Calculations on ZrTiSi4 in No. 59 with GGA-PBE yield an atomic volume of 15.6 Å3/atom.
With SevenNet-0 (machine-learned potential), we obtain for NbV3O8 in No. 47 an atomic volume of 11.1 Å3/atom.
With optB88-vdW, we obtain for Ga4Te2SeS in No. 156 an atomic volume of 27.8 Å3/atom.
With GGA-PBE, we obtain for ZrTi3Si3Ge in No. 6 (ε_biax = +1.6% in the (001) plane) an atomic volume of 16.4 Å3/atom.
With GGA-PBE, we obtain for iron(III) vanadate in No. 65 (remark: not the ground state) an atomic volume of 10.1 Å3/atom. Measurements on FeVO4 (Cmcm) find a volume of 11.86 Å³/atom (diffraction).
With r2SCAN+D3(BJ), we obtain for Mo3ReS8 in No. 25 (ε_biax = -2% in the (010) plane) an atomic volume of 17.3 Å3/atom.
Calculations on Al4PAs3 in No. 25 (ε_biax = +3% in the (001) plane) with GGA-PBEsol yield an atomic volume of 22.9 Å3/atom.
With PET-OMat-S (machine-learned potential), we obtain for Al2PAs in No. 160 (ε_biax = -0.5% in the (0001) plane) an atomic volume of 22.0 Å3/atom.
With PBE+D3(BJ), we obtain for Ga4TeSe3 in No. 156 (ε_biax = +2.4% in the (0001) plane) an atomic volume of 26.5 Å3/atom.
Calculations on Ga3Al3N4As2 in Cm with PET-OMat-S (machine-learned potential) yield an atomic volume of 14.6 Å3/atom.
Calculations on Hg2STe in P4/nmm (at 3 GPa) with r²SCAN yield an atomic volume of 24.1 Å3/atom.
With EAM (force field), we obtain for CoNiAl3 in No. 160 an atomic volume of 13.1 Å3/atom.